Calculated properties

With PET-OMAD-S (machine-learned potential), we obtain for Zn₂HgAsI₃ (#6) a volume of 33.4 Å3/atom.
As measured, unstrained W (β (A15), Pm-3n) has a density of 19 g/cm³. Calculations on W (Pm-3n) (-0.75% biaxial strain in the (001) plane) with r2SCAN meta-GGA yield a mass per unit volume of 19.15 g/cm^3, a mean nearest-neighbor separation of 2.588 Å, a shortest W nearest-neighbour distance of 2.507 Å, a longest W bond length in the first coordination shell of 3.094 Å and a strain perpendicular to the (001) plane of 0.363 %.
With DFT-LDA, we obtain for Y₂Ga (#139) a density of states within about 0.2 eV of the Fermi energy of 0.867 states/eV per atom and a mean magnitude of the group velocity on the Fermi surface of 2.680 10⁵ m/s.
With PET-OMat-S (machine-learned potential), we obtain for TiIrZnAl (#216) an arithmetic mean of the Voigt and Reuss shear moduli of 47.65 GPa, a Hill Young's modulus EH of 130.5 GPa, an elastic constant C11 of 183.3 GPa, an elastic constant C12 of 157.5 GPa, an elastic constant C44 of 105.0 GPa and a ν_VRH of 0.369.
In the lab, unstrained GaN (P63mc) shows a volume of 11.52 Å³/atom (diffraction). Calculations on zinc-blende GaN (F-43m) (-1.6% biaxial strain in the (001) plane) with r2SCAN meta-GGA yield a volume of 11.3 Å3/atom.
Calculations on SnPtSe₄ (#74) with PET-MAD-S 1.6 (machine-learned potential) yield a formation enthalpy of -0.43 eV per atom.
With AM05, we obtain for RuTiAl (#107) (+6.75% shear strain between [110] and [001]) a magnetic moment per atom of 0.13 μB/atom.
Calculations on Cs₂NaIrO₆ (#225) with HSE06 hybrid DFT yield a calculated band gap Eg of 1.46 eV.
Calculations on TiMo3S6Te2 (P3m1) (on the lattice of ZrMo3S6Te2) with HSE06+D3(BJ) yield a calculated band gap Eg of 0.00 eV.
Calculations on Rh2PtNiAl4 (R-3m) (+4.5% shear strain between [1-100] and [0001]) with GGA-PBEsol yield a density of states within about 0.2 eV of the Fermi energy of 0.496 states/eV per atom, an E_strained − E_unstrained of 0.716 meV/atom and a σ_shear of 0.640 GPa.
Calculations on MgAg2TiS4 (I-4) with r2SCAN+D3(BJ)-ATM yield a reciprocal of the direction-averaged inverse hole effective mass of 1.105 m0.
Calculations on Sn5SSe3Te (R3m) with SevenNet-l3i5 (machine-learned potential) yield an elastic constant C44 of 17.12 GPa, a ν_VRH of 0.322, a longitudinal acoustic velocity (polycrystalline average) of 3.059 km/s, a polycrystalline transverse sound velocity of 1.569 km/s and a Debye temperature ΘD from the average sound velocity of 171.4 K.
With r2SCAN meta-GGA, we obtain for AgTe2S (Cm) a density of states within about 0.2 eV of the Fermi energy of 0.328 states/eV per atom, a mean magnitude of the group velocity on the Fermi surface of 4.951 10⁵ m/s, a free-carrier plasma energy averaged over all directions of 3.000 eV and a product of resistivity and electron mean free path, averaged over directions of 30.83 10⁻¹⁶ Ω m².
With PET-OMAD-S (machine-learned potential), we obtain for Cs₂SnSb₂ (#72) a volume of 45.6 Å3/atom.
Calculations on MoWGe₄ (#65) with HSE06 hybrid DFT yield a volume of 14.9 Å3/atom.
Calculations on Z phase (TaCrN) with HSE06 hybrid DFT yield a minimum optical phonon frequency ω_min at the Γ point (imaginary modes negative) of 113.9 1/cm.
Calculations on ZrIr₂Zn (#123) (-1.5% biaxial strain in the (110) plane) with PET-OMat-S (machine-learned potential) yield a volume of 15.5 Å3/atom.
With BLYP, we obtain for Ca2Co3Au (R-3m) a density of states within about 0.2 eV of the Fermi energy of 0.821 states/eV per atom, a spin polarization ratio near the Fermi energy of -54.06 % and a maximum local spin moment of 1.360 μ_B.
Calculations on LiRh₂Ge (#225) (on the lattice of LiCu2Ge) with r2SCAN+rVV10 yield a density of states within about 0.2 eV of the Fermi energy of 0.238 states/eV per atom, a mean magnitude of the group velocity on the Fermi surface of 9.016 10⁵ m/s, a free-carrier plasma energy averaged over all directions of 6.438 eV and a product of resistivity and electron mean free path, averaged over directions of 10.88 10⁻¹⁶ Ω m².
With PET-OMat-S (machine-learned potential), we obtain for LaCuPdIn (#160) an arithmetic mean of the Voigt and Reuss shear moduli of 24.78 GPa, a Hill Young's modulus EH of 66.01 GPa, an elastic constant C11 of 108.8 GPa, an elastic constant C12 of 60.98 GPa, an elastic constant C13 of 41.14 GPa and an elastic constant C33 of 91.92 GPa.
With GGA-PBEsol, we obtain for post-perovskite calcium tin oxide (-2% uniaxial strain along [100]) (remark: without LO-TO splitting) a highest optical phonon frequency at Γ of 670 1/cm.
Calculations on molybdenum dinitride (#187) (at 8 GPa) with GGA-PBEsol yield a volume of 9.1 Å3/atom.
Calculations on FeIr₇ (#225) (at 20 GPa) with r2SCAN+SOC (remark: not the ground state; doubtful) yield a density of states within about 0.2 eV of the Fermi energy of 0.763 states/eV per atom.
With DFT-LDA, we obtain for Ca₆ZrSe₈ (#225) a calculated band gap Eg of 1.52 eV.
Calculations on CoMo₃ (#71) (-0.5% uniaxial strain along [001]) with r2SCAN meta-GGA yield a density of states within about 0.2 eV of the Fermi energy of 0.750 states/eV per atom, a mean magnitude of the group velocity on the Fermi surface of 4.560 10⁵ m/s, a spin polarization ratio near the Fermi energy of 6.54 % and a maximum local spin moment of 1.840 μ_B.
Calculations on α-titanium (#194) (+1.5% biaxial strain in the (10-10) plane) with PBEsol+DMFT yield a largest paramagnetic-state d-shell local moment at long times of 0.126 μ_B, a largest instantaneous d-shell magnetic moment of 1.679 μ_B and a quasiparticle mass enhancement factor m*/mb of 1.214.
With MACE-MPA-0 (machine-learned potential), we obtain for HfTi₂Fe₂OsAl₆ (#8) a volume of 14.5 Å3/atom.
Calculations on LiNbO3-type NiPbO₃ with HSE06 hybrid DFT (remark: doubtful: the cells may be in different spin or electronic states, so their differences needn't come from the stated change) yield a formation enthalpy of -0.64 eV per atom.
With PET-OMat-S (machine-learned potential), we obtain for Zr₂RuRh (#225) a volume of 17.7 Å3/atom.
Calculations on Ca₃AuSn₂ (#123) with r2SCAN meta-GGA yield an a of 3.581 Å, a unit-cell edge length c of 12.39 Å, a mass per unit volume of 5.793 g/cm^3 and a mean nearest-neighbor separation of 3.230 Å.
Calculations on zinc silicon arsenide (#160) with GGA-PBEsol yield a volume of 21.6 Å3/atom.
With r2SCAN+D3(BJ), we obtain for Rb₂Na₃LiH₆ (#5) a reciprocal of the direction-averaged inverse hole effective mass of 1.257 m0 and a maximum zone-centre phonon frequency ω_max of the modelled cell of 1047 1/cm.